Simulation summary

HISS run on CdHg3Se4 (R3m), at 0.5 GPa finished: calculated band gap = 0.5 eV
HSE06+D3(BJ) run on TiPt₂Se₄Te₂ (P-3m1, trigonal), -2% uniaxial strain along [11-20] finished: calculated band gap = 0.0 eV
HSE06 run on caesium hexachloroniobate(V) (R-3, rhombohedral), at 8 GPa finished: calculated band gap = 3.1 eV
mBEEF run on CN (Pnnm, orthorhombic), -1.5% biaxial strain in the (010) plane finished: calculated band gap = 4.3 eV
TASK run on 1T-stannic selenide (P-3m1, trigonal) finished: calculated band gap = 1.5 eV [experimental value: band gap 1.0 eV (1T layered hexagonal (trigonal), optical absorption)]
rev-vdW-DF2 run on IrAl₅ (Pmmm, orthorhombic), +2.4% biaxial strain in the (010) plane, other dimensions held finished: calculated band gap = 0.0 eV
HSE06 run on MgMoN₂ (P6₃/mmc, hexagonal), +1.6% uniaxial strain along [11-20], other dimensions held finished: calculated band gap = 1.1 eV
WC run on Mg₂TaN₃ (C2/m, monoclinic) finished: calculated band gap = 1.1 eV